r2SCAN meta-GGA gives Pb2BiCu3O7 in Pmmm an average volume per atom of 13.1 Å^3/atom. r2SCAN meta-GGA predicts that ZnGa2GeN4 in Pmc21, no. 26 has a density of 6.10 g/cm3, an energy relative to competing phases of 2 meV atom⁻¹ and a cohesive energy E_c of 4.27 eV atom⁻¹. r2SCAN meta-GGA gives tantalum oxytribromide in C2/m, no. 12 a static dielectric constant κ of 28.6. r2SCAN meta-GGA gives SrGeO3 in Pm-3m a density of 6.29 g/cm3, an energy relative to competing phases of 84 meV atom⁻¹ and a cohesive energy E_c of 5.28 eV atom⁻¹. As measured, SrGeO3 (triclinic, P-1) has a density of 4.47 g/cm³ (direct density measurement). r2SCAN meta-GGA predicts that the (1 2 0) surface of zinc tin phosphide in Pna21, no. 33 has an ionization potential (IP) of 5.20 eV. In experiments on ZnSnP2 (I-42d), the ionisation energy is 5.2 eV. r2SCAN meta-GGA gives the (113) surface of Ta8MoGa2Sn in P42/mmc a surface energy of 2.20 J m⁻². HSE06 hybrid DFT predicts that SrGe5(P2Se6)3 in Pc has a computed energy gap of 2.24 eV. HSE06 hybrid DFT predicts that TlVTeO6 in Cc (temperature: 300) has a lattice contribution to the thermal conductivity at 300 K, maximum over all directions (Boltzmann transport, HSE06) of 1.86 W/m-K, a direction-averaged LTC in the isotopically pure limit at 300 K (phonon BTE at the HSE06 level) of 1.73 W/m-K, a 4-phonon scattering normalised by total scattering for heat-transporting modes at 300 K (phonon Boltzmann equation, HSE06 hybrid DFT) of 13.5 %, a Λ_50 at 300 K (phonon BTE, HSE06) of 4.5 nm, an a-axis lattice thermal conductivity at 300 K (BTE, HSE06) of 1.50 W/m-K and a b-axis lattice thermal conductivity at 300 K (HSE06, phonon BTE) of 1.83 W/m-K. r2SCAN meta-GGA predicts that Sc5Zr2NbP8 (scandium zirconium niobium phosphide) in R3m, no. 160 has a computed energy gap of 0.00 eV. r2SCAN meta-GGA predicts that MgHg2ZnSe4 (magnesium mercury zinc selenide) in I-42m, no. 121 has a bulk elastic modulus of 53 GPa. HSE06 hybrid DFT gives Na2PdC4 (sodium palladium carbide) in C2/m, no. 12 an average volume per atom of 15.6 Å^3/atom. r2SCAN meta-GGA gives InAlSb2 (indium aluminum antimonide) in I-42d, no. 122 an average volume per atom of 32.1 Å^3/atom. r2SCAN meta-GGA predicts that the (0 1 2) surface of DyTaN2 (dysprosium tantalum nitride) in Pnma, no. 62 has a surface energy of 1.95 J m⁻². HSE06 hybrid DFT predicts that Al3BC in P63/mmc, no. 194 has a minimum vertical separation between the two lowest conduction bands near the CBM (HSE06, up to 5 eV) of 0.30 eV. r2SCAN+rVV10 predicts that the (11-21) surface of MoTc intermetallic in P-3m1, no. 164 has a surface energy of 3.39 J m⁻². r2SCAN meta-GGA gives the (102) surface of Mg6GeSb in P4/nmm a surface energy of 0.63 J m⁻². r2SCAN+rVV10 predicts that TlGeTe2 in P21/c, no. 14 has a bulk elastic modulus of 17 GPa. Boltzmann equation in PET-MAD, on a structure that the potential relaxed and DFT didn't gives Be3Sc2Th3O12 in Ia-3d (temperature: 300) a MLIP-BTE fraction of phonon thermal conductivity arising from intermode tunneling at 300 K of 10.67 %, a 4-phonon scattering normalised by total scattering for heat-transporting modes at 300 K (phonon Boltzmann equation, MLFF) of 2.8 %, a phonon MFP at 50% of cumulative κ_L at 300 K from the Boltzmann transport equation with an MLIP of 247.9 nm, an a-axis lattice thermal conductivity at 300 K (BTE, machine-learned potential) of 7.59 W/m-K, a MLIP-based phonon thermal conductivity in the b direction at 300 K from Boltzmann transport theory of 7.59 W/m-K and a κ_L along c at 300 K (MLIP-BTE) of 7.59 W/m-K. strained cells' stresses (r2SCAN+rVV10) gives Y4NiRh3BiTe3 in R3m, no. 160 (temperature: 600, bands: hse06, carriers: holes, doping: 19) a longitudinal (P-wave) modulus fed into AMSET of 172 GPa. r2SCAN meta-GGA gives the (0001) surface of Nb3Bi2 intermetallic in R-3m, no. 166 a work function of 4.40 eV. r2SCAN meta-GGA gives barium tellurite in R3c, no. 161 a bulk elastic modulus of 40 GPa. r2SCAN meta-GGA predicts that ZnBeO2 in Pna21 has a heat of formation of -2.28 eV atom⁻¹. a photodiode's simulation (drift-diffusion, with HSE06's gap and AMSET on r2SCAN's bands) gives spinel CdAl2O4 in Fd-3m (wavelength: 213, thickness: 1000, diameter: 30, bias: 2, gap: HSE06, bands: semilocal) a photodiode f_3dB of 29.93 GHz, a QE at 213 nm of 100 %, a product of 3 dB bandwidth and QE of 29.93 GHz and a saturation current density J_sat of 3543.6 A/cm². r2SCAN meta-GGA gives TiVGeSi3 in P3112 a heat of formation of -0.41 eV atom⁻¹.